First-principles data

* Sb3AsSe6 (space group P2_1/m), free-standing 2D crystal, 2 layers: r²SCAN+D3(BJ) E_vac − E_CBM 4.51 eV
* spinel tin(IV) nitride: hybrid DFT (HSE06) crystal density 7.511 g cm⁻³, mean NN distance 2.111 angstrom, lattice constant a 9.000 angstrom, mean Sn–neighbor distance (4 nearest neighbors) 2.144 angstrom; vs lab value: density = 7.42 g/cm³ (γ, spinel), a = 9.014 Å (powder X-ray diffraction)
* Ti3Cu2O (space group P4132), (001) surface, 10.0 Å film: DFT-PBEsol E_surf 2.30 J/m²
* Sc8Te (space group P-62m), (10-10) surface plane, 21.7 Å film: hybrid DFT (HSE06) (remark: doubtful: it includes the strain energy of another functional's geometry) E_surf 1.41 J/m²
* SrMnSb2 (space group P4/nmm), (101) surface, 4.1 Å film: DFT (LDA) (remark: not the ground state) net spin moment 0.87 Bohr magnetons per atom
* U2Co2In (space group P4/mbm), (100) surface plane, 14.6 Å film: DFT (LDA) computed band-gap energy 0.00 eV
* La2AgZn4Ge3 (space group P-4m2), point defect Zn_{La}^{0}, 30-atom cell, from the pure elements: r²SCAN+SOC (remark: doubtful: it includes the strain energy of another functional's geometry) formation enthalpy 3.66 eV
* hR24-tungsten triboride: TPSS electronic density of states near the Fermi level (within about 0.4 eV) 0.104 states/eV per atom
* In6AlSb7 (space group P1): hybrid DFT (HSE06) computed maximum gap around the Fermi energy 0.735 eV, computed energy of the lowest unoccupied state relative to the highest occupied state 0.735 eV
* Zr4Ag (space group I4/mmm), (101) surface plane, 9.4 Å film: PET-OMat-S (machine-learned potential) E_surf 1.62 J/m²
* Mg15Mn (space group P-6m2), point defect Au_{Mg} (site 2 of 5), 1 in 30: DFT (LDA) (remark: doubtful) total spin magnetic moment of the cell 6.756 μ_B
* ZnVO3 (space group Pnma), (001) surface plane, 7.5 Å film: SevenNet-0 (machine-learned potential) E_surf 0.81 J/m²
* Ti2Co3Ga (space group P-3m1): DFT (r2SCAN) enthalpy of formation -0.49 eV/atom
* MgFe6P4 (space group P-6m2), point defect V_{Fe}^{0} (4-fold site), 33-atom cell: SG4 (remark: doubtful: the average over energy may be far from the value at the Fermi level itself, and can even change the other way) electronic density of states near the Fermi level (within about 0.4 eV) 0.999 states/eV per atom
* Pt5Cu7 (space group C2/m), point defect Cu_{Pt}^{0} (site 3 of 3), 36-atom cell: DFT-PBEsol electronic density of states near the Fermi level (within about 0.4 eV) 0.627 states/eV per atom
* C40 tantalum digermanide: HSE12s electronic density of states near the Fermi level (within about 0.4 eV) 0.267 states/eV per atom
* SmOF (space group R-3m), (0001) surface, 6.4 Å film: HLE17 work function Φ 6.77 eV
* ordered ZnSe0.5Te0.5 (space group Cm), (010) surface plane, 4.1 Å film: r²SCAN+D4 E_vac − E_VBM 5.85 eV
* Zr4Al (space group I4/m): MACE-MPA-0 (machine-learned potential) G_H 35.17 GPa, aggregate Young's modulus Y (VRH) 94.68 GPa, C11 131.9 GPa, C12 72.47 GPa, C13 98.60 GPa, C33 125.1 GPa
* Mn4PdNi5 (space group Pmmm): DFT (LDA) net spin moment 1.62 Bohr magnetons per atom
* wolframite nickel(II) tungstate: DFT (r2SCAN) (remark: not the ground state) largest on-site spin moment 1.647 μ_B; vs lab value: ordered moment = 2.25 μB (single crystal, for Ni, single-crystal neutron diffraction)
* Ti3Se2 (space group I4/mmm), point defect P_{Se}, 1 in 10: rVV10 substitution energy E_sub 0.56 eV
* Zn3S2Te (space group P6_3mc): Stillinger-Weber (force field) B_0 106 GPa
* Ti4MoIr3 (space group I4/mmm), point defect V_{Ti}^{0}, 32-atom cell, from the pure elements: DFT-PBEsol formation enthalpy 3.16 eV